DFT results

| Compound | Space group | Case | Functional | Remark | Result | expt. |
|---|---|---|---|---|---|---|
| ScAg₂Al | Fm3̄m | - | DFT (PBEsol) | - | lattice constant a 6.512 Å | a = 6.564 Å (diffraction) |
| SnCuPF | P4/mmm | - | DFT (PBEsol) | - | elastic constant C33 323.7 GPa; elastic constant C44 20.26 GPa; Poisson's ratio (Hill average) 0.294 | - |
| LiAlAs2O7 | C2 | neutral O vacancy (next to 1 Al, 1 As and 1 Li), 33-atom cell | HSE06@PBE | - | computed widest gap near the Fermi level 4.052 eV; computed gap between filled and empty levels 4.052 eV | - |
| MoVS₂Te₂ | P3m1 | neutral hydrogen at an interstitial site, supercell size: 24 atoms | DFT (LDA) | - | density of states within about 0.4 eV of the Fermi level 0.304 states/eV per atom; spin polarisation near the Fermi level -11.33 %; net spin moment of the cell 1.73 μB; largest spin moment on one atom 0.557 μB | - |
| Si-II(001) surface | - | 5.3 Å slab | SCC-DFTB (tight binding) | - | computed band gap 0.00 eV | bulk Si (diamond, Fd-3m): band gap 1.14 eV (298 K) |
| CdZn5S6 | P3m1 | neutral Zn vacancy (site 1 of 5), 36-atom cell | DFT (PBEsol) | - | computed widest gap near the Fermi level 1.503 eV; computed gap between filled and empty levels 0.000 eV | - |
| GaSb | - | - | DFT (PBE) | - | shear modulus (Hill average) 28.82 GPa; Young's modulus (Hill average) 71.29 GPa; elastic constant C11 72.92 GPa; elastic constant C12 31.27 GPa; elastic constant C44 35.83 GPa; Poisson's ratio (Hill average) 0.237 | shear modulus 35.4 GPa (zincblende, isotropic polycrystal average), Young's modulus 76 GPa (sphalerite), C11 88.5 GPa (cubic, 298 K), C12 40.4 GPa (single crystal, 298 K, adiabatic), C44 43.16 GPa (298 K, ultrasonic wave velocities), Poisson's ratio 0.3 (sphalerite) |
| LiCoPO₄ | I4̄ | neutral hydrogen at an interstitial site, supercell size: 35 atoms | DFT (PBEsol) | - | net spin moment of the cell 14 μB; largest spin moment on one atom 2.490 μB | - |
| HfMoP(101̄0) surface | P6̄2m | 6.0 Å slab | DFT (PBE) | doubtful | density of states within about 0.2 eV of the Fermi level 0.645 states/eV per atom | - |
| TaV₃O₈ | C2/m | - | DFT (r2SCAN) | - | net moment 0.33 μB per atom | - |
| ordered Ta₀.₅Nb₀.₅Ga₃(110) surface | Cmme | 6.9 Å slab | DFT (PBE) | - | mean distance to the nearest neighbour 2.647 Å; distance between the film's outermost nuclei 5.316 Å; shortest distance between two atoms 2.595 Å | - |
| Mg₂ZnSiO₅ | Cmme | - | hybrid DFT (HSE06) | - | computed band gap 4.01 eV | - |
| Ba₂TiTaO₆ | P4/mmm | neutral missing barium atom, 30-atom supercell, referenced to the pure elements | SevenNet-0 (machine-learned potential) | - | defect formation energy 2.55 eV | - |
| Hf₂SnS₆ | C2/m | - | r²SCAN+rVV10 | doubtful | mean electron mass 0.62 electron masses | - |
| ordered NbMoSe₂.₅S₀.₅ | Pm | - | PET-OMat-S (machine-learned potential) | - | volume 19.6 Å³ per atom | - |
| Co(111) surface | Fm3̄m | 12.0 Å slab | PW91 | - | work function 5.11 eV | Co (fcc, Fm-3m): work function 5 eV |
| Au₂Bi | Fd3̄m | cadmium replacing gold, 6.25% Cd-doped | DFT (r2SCAN) | - | density of states within about 0.4 eV of the Fermi level 0.259 states/eV per atom | - |
| ordered SrHf₀.₅Ti₀.₅O₃ | Fm3̄m | - | DFT (PBEsol) | - | energy of formation -3.38 eV per atom | - |
| GeCrTe₃ | R3̄ | 2D form, 2-layer slab | r²SCAN+D3(BJ) | - | largest spin moment on one atom 3.317 μB | - |
| MoS₂ | - | 2D form | HSE06@PBE | - | ionization potential 6.14 eV | - |
| IrNi₂Cu | Pmmm | - | DFT (PBEsol) | - | lattice constant a 2.578 Å; lattice constant b 3.557 Å; lattice constant c 5.086 Å; density 13.29 g/cm³; mean distance to the nearest neighbour 2.538 Å; shortest distance between two atoms 2.537 Å | - |
| cubic GeTe | Fm-3m | (100) surface, 6.0 Å film | DFT (PBEsol) | - | mean distance to the nearest neighbour 2.702 Å; distance between the film's outermost nuclei 3.067 Å; shortest distance between two atoms 2.702 Å | - |
| CaMg₄Y | F4̄3m | manganese replacing magnesium, 1 out of 16 | optB86b-vdW | doubtful | net spin moment of the cell 3.983 μB | - |
| TiIrSi₂(010) surface | Pmc2₁ | 13.9 Å slab | DFT (PBEsol) | - | work function 4.76 eV | - |